Task: estimate the r²SCAN result for silver tetrachloroaluminate (space group Pmn21, #31).
Answer: ΔEf -1.42 eV/atom

Task: estimate the r2SCAN+rVV10 result for KSrNi2N2 (space group Pmmm).
Answer: ΔEf -0.38 eV/atom

Task: estimate the r2SCAN+rVV10 result for SnOsSe (space group Pmn21, #31).
Answer: ρ 10.94 g/cc, E_compound − E_competing phases 191 meV/atom and cohesion energy 4.99 eV/atom

Q: What does GGA-PBEsol give for PbZr3Se4 (space group P-6m2, #187)?
A: The cell volume per atom is 22.6 A^3/atom.

In the lab, LaOCl (P4/nmm) shows a volume of 19.47 Å³/atom (293 K, diffraction).
Q: What does r2SCAN+D4 give for tetragonal lanthanum oxychloride?
A: The cell volume per atom is 19.5 A^3/atom.

In experiments on Al2O3 (R-3c), the exciton binding is 0.13 eV (from a model of the critical points, by vacuum ultraviolet spectroscopy).
Task: estimate the the Bethe-Salpeter equation (on r2SCAN's bands) result for CaIrO3-type alumina (space group Cmcm, #63).
Answer: total oscillator strength of the lowest bright exciton 0.98 per nm³, first bright exciton's oscillator strength in its most strongly absorbed polarisation 3.0 per nm³, BSE binding energy of the lowest singlet exciton 0.425 eV, energy of the first bright exciton relative to the lowest singlet exciton 0.000 meV and energy difference ΔE between the first non-dark singlet state and the lowest singlet state 0.000 meV

Task: estimate the r2SCAN+rVV10 result for CsBi5S8 (space group C2/m, #12).
Answer: minimum optical vibrational frequency 24 1/cm and highest zone-centre vibrational frequency including the LO shift 295 1/cm

Task: estimate the DD-r2SCANH with spin-orbit coupling result for cesium zinc borate fluoride (space group R32, #155).
Answer: minimum direct energy gap less the fundamental gap with the dielectric-dependent hybrid DD-r²SCANH 0.54 eV

Q: What does GGA-PBEsol give for TiCo2P6 (space group P21/c, #14)?
A: The cell volume per atom is 13.8 A^3/atom.

When BaHgSe2 (Pmc21) is measured, the volume is 30.76 Å³/atom (153 K, diffraction).
Q: What does vdW-DF-cx give for BaHgSe2 (space group Cmc21, #36)?
A: The cell volume per atom is 29.9 A^3/atom.

Task: estimate the r2SCAN+rVV10 result for Cs2Cu2SnTe4 (space group C222, #21).
Answer: cell volume per atom 33.3 A^3/atom

Task: estimate the r2SCAN+D4 result for Ti(SeO3)2 (space group P-3, #147).
Answer: ρ 3.95 g/cc

Task: estimate the Boltzmann equation in PET-MAD, on a structure that the potential relaxed and DFT didn't result for PdPtS2 (space group Pmmm, #47) (temperature: 300).
Answer: MLIP-BTE ⟨κ_lat⟩ at 300 K 44.27 W/m-K, lattice thermal conductivity (LTC) along the highest-LTC direction, MLFF-based BTE, 300 K 55.51 W/m-K, smallest principal value of the MLIP-based BTE lattice thermal conductivity tensor at 300 K 36.63 W/m-K, max/min LTC anisotropy at 300 K (MLIP-BTE) 1.52, κL,avg (300 K, isotopically pure, BTE, MLIP) 47.23 W/m-K and MLIP-BTE average phonon linewidth normalized by frequency at 300 K 0.3 %

Task: estimate the Boltzmann equation in PET-MAD, on a structure that the potential relaxed and DFT didn't result for Zn2GaTaN4 (space group I-4, #82) (temperature: 300).
Answer: ratio of coherences' conductivity κC to total lattice thermal conductivity at 300 K (Boltzmann equation, machine-learned force field) 0.0 %, fraction of the scattering of heat-carrying phonons arising from four-phonon (4ph) processes at 300 K in a Boltzmann transport calculation with a machine learning interatomic potential (MLIP) 4 % and MFP below which phonons contribute 50% of κ_lat at 300 K (ML potential, BTE) 219.8 nm

Task: estimate the r²SCAN result for La3RuN (space group Pnma, #62).
Answer: ΔEf -0.79 eV/atom

Q: What does r2SCAN+rVV10 give for Rb2NaBiCl6 (space group R-3, #148)?
A: The cell volume per atom is 29.9 A^3/atom.

Task: estimate the GGA-PBEsol result for RhCuAl2 (space group P4/mmm, #123).
Answer: lowest principal resistivity ρ_min at 300 K (phonon scattering only) 8.65 micro-ohm cm, ratio of the resistivity along the least conductive direction to that along the most conductive 1.33, electron-phonon resistivity at 77 K in the Ziman approximation 1.84 micro-ohm cm, relative temperature coefficient of the electron-phonon resistivity, d(ln ρ)/dT, at 300 K 0.36 % per K, electron mean free time in the Drude model at 300 K 12.8 fs and plasma frequency (PBEsol) 6.08 eV

Task: estimate the r2SCAN, from the Fermi surface result for Y3Tc2Si3 (space group Cmcm, #63).
Answer: ⟨ωp⟩ 2.64 eV

Task: estimate the r2SCAN, for the best-conducting or the mean polarisation result for Mg2Pt2Sn (space group P-3m1, #164) (remark: above a zero of ε1 at 3.74 eV that is too damped to count).
Answer: lowest plasmon energy ħω_p (highest-conductivity or averaged polarization) 15.71 eV

Q: What does r2SCAN+rVV10 give for CdSnSiSe4 (space group I-4, #82)?
A: The ρ is 5.33 g/cc and the cohesion energy is 3.42 eV/atom.

Task: estimate the r²SCAN result for Li2Ti3Ag4Cd (space group P4/mmm, #123).
Answer: ω_log (r2SCAN) 15.4 meV, λL (clean limit, r2SCAN) 55 nm, ξ_clean (r²SCAN) 569 nm, spread of SC gap Δ(k) over the FS, r2SCAN 126 %, λ⟨ω²⟩ (r2SCAN) 212 meV² and μ₀H_c(0 K) 8 mT

Q: What does r2SCAN+U give for LiAg2CoF6 (space group P-1)?
A: The ΔEf is -1.93 eV/atom.

Q: What does r2SCAN+rVV10 give for Ga4SnS4 (space group Pa-3, #205)?
A: The cell volume per atom is 22.1 A^3/atom.

Task: estimate the GGA-PBEsol result for RhIrO4 (space group P21/c, #14).
Answer: theoretical band-gap energy 0.00 eV